First-principles data

huebnerite manganese(II) tungstate by vdW-DF-cx → Mn spin moment 3.88 Bohr magnetons [expt.: ordered moment = 4.6 μB (for Mn, at a low temperature, by neutron powder diffraction, on a polycrystal)]
scacchite (MnCl2) (R-3m) by vdW-DF2 → Mn spin moment 4.39 Bohr magnetons
YMnO3 (P63cm) by revPBE → Mn spin moment 3.10 Bohr magnetons [expt.: ordered moment = 3.3 μB (hexagonal, for Mn, 10 K, neutron powder diffraction)]
manganese phosphorus triselenide (R-3) by optB88-vdW → Mn spin moment 4.18 Bohr magnetons [expt.: ordered moment = 4.74 μB (for Mn, 4.2 K, neutron powder diffraction)]
MnPS3 (C2/m) by vdW-DF2 → Mn spin moment 4.25 Bohr magnetons [expt.: ordered moment = 4.43 μB (monoclinic layered, antiferromagnetic, for Mn, neutron powder diffraction)]
NaMnF3 (Pnma) by revTPSS → Mn spin moment 4.16 Bohr magnetons